First-principles data

PBE gives the (010) surface of AgAlO2 (Pna21) (6.9 Å film) (remark: doubtful: it includes the strain energy of another functional's geometry) a surface formation energy of 1.28 J/m2.

LDA gives a (101̄0)-cut slab of nickel(II) telluride (ca. 14 Å thick, outermost tellurium exchanged for sulfur) a D(E) averaged from about 0.2 eV below to about 0.2 eV above EF of 0.684 states/eV per atom.

PBE gives the Si₂GeN₄(010) surface (P2₁/m) (film thickness 4.4 Å) an ionisation energy of 5.84 eV.

PBEsol predicts that anti-ThCr2Si2-type BiGd₂O₂ has a maximum local spin moment of 6.764 μB.

PBEsol predicts that HgMg3S2Se2 (P3m1) has a calculated lowest direct bandgap of 1.072 eV.

PBE+D3(BJ) gives zinc-blende gallium(III) phosphide a calculated width of the largest electronic gap close to EF of 1.648 eV and a calculated electronic gap between occupied and empty levels of 1.648 eV. Measurements on GaP (F-43m) find a band gap of 2.26 eV (300 K).

PBEsol predicts that GeSi2C2Sn (Cm) has an a of 11.40 Å, a b of 3.435 Å, a unit-cell parameter c of 5.063 Å, a crystallographic density Dx of 4.997 g cm⁻³, a mean nearest-neighbour (NN) spacing of 2.018 Å and a conventional-cell β of 114.5 deg.

SevenNet-l3i5 (machine-learned potential) predicts that ordered Ga₀.₅Al₀.₅As₀.₅Sb₀.₅ (Pm) has a bulk modulus B of 52 GPa.

PBE+D3 gives aluminum antimonide (F4̄3m) a calculated lowest direct bandgap of 1.700 eV. Measurements on it find a smallest direct gap of 2.3 eV (zincblende, 0 K, at zone centre).

PBEsol gives ordered Ga₀.₅Al₀.₅P₀.₅Sb₀.₅ (R3m) an effective mass of electrons of 0.30 mₑ.

GW (G₀W₀@PBE) gives KAlTe2 (I4/mcm) a calculated E_gap of 2.71 eV.

r2SCAN+D3(BJ) predicts that Sb substituting for Se (next to 3 Ga) in In3GaTe2Se2 (P3m1) (1 in 8) (remark: doubtful: it includes the strain energy of another functional's geometry) has an energy of substitution of 1.25 eV.

RPBE predicts that the ordered Hf₀.₅Ti₀.₅Si₂(010) surface (Amm2) (film thickness 3.6 Å) has a calculated E_gap of 0.00 eV.

r²SCAN predicts that neutral antisite zinc on the cobalt sublattice (Zn_Co) in Zn₂Co₃O₈ (P6₃mc) (26-atom cell, μi = μi(pure element)) has an energy of formation of 1.87 eV.

PBE+D3(BJ) gives a neutral tellurium vacancy (V_Te) in ZrHf₂S₅Te (P3m1) (36 atoms/cell) an average outward relaxation of the first-neighbor shell around the defect of -0.016 Å and a maximum atomic displacement in the host lattice of 0.074 Å.

AM05 predicts that a neutral In-on-As antisite (site 4 of 5) in In6PAs5 (Cm) (36-atom cell) has a calculated electronic gap between occupied and empty levels of 0.000 eV.

PBE gives Al₄ZnPd (I222) (-1.2% biaxial strain in the (100) plane) a D(E) averaged from about 0.4 eV below to about 0.4 eV above EF of 0.349 states/eV per atom.

PBEsol predicts that Ti₃Se₄ (P6₃/m) (remark: doubtful: it includes the strain energy of another functional's geometry) has an E_form of -1.26 eV/atom.

SevenNet-l3i5 (machine-learned potential) predicts that MoNbAs₂ (P6̄m2) has a volume per atom of 17.3 Å3/atom.

PBE0@PBE predicts that antiperovskite Ca₃NBi (Pm3̄m) has a calculated E_gap of 1.83 eV.

PBEsol predicts that CdCoIrSi (P4mm) has a D(E) averaged from about 0.2 eV below to about 0.2 eV above EF of 0.517 states/eV per atom, an average vF of 3.972 10⁵ m/s, a spin polarization near EF of -6.07 % and a maximum local spin moment of 0.202 μB.

PBE+D3(BJ) gives HfSSe (P3m1) an a of 3.656 Å, a unit-cell parameter c of 5.925 Å, a crystallographic density Dx of 7.010 g cm⁻³, a mean nearest-neighbour (NN) spacing of 2.579 Å and a mean layer spacing of 5.925 Å.

SevenNet-0 (machine-learned potential) gives YGaAlN3 (Cm) a bulk modulus B of 133 GPa.

PBE predicts that the Co₂PtSi₆(001) surface (Immm) (film thickness 5.8 Å) has a surface formation energy of 1.65 J/m2.